Simulation summary

Task: estimate the GGA-PBEsol result for La2O6SrTi (No. 148).
Answer: volume 14.5 Å^3/atom

Task: estimate the GGA-PBEsol result for C13H11Br2N2Sb (No. 8) (+1.6% biaxial strain in the (001) plane).
Answer: volume 13.5 Å^3/atom
Measurements on unstrained C13H11Br2N2Sb (Cm) find a volume of 12.23 Å³/atom (120 K, diffraction).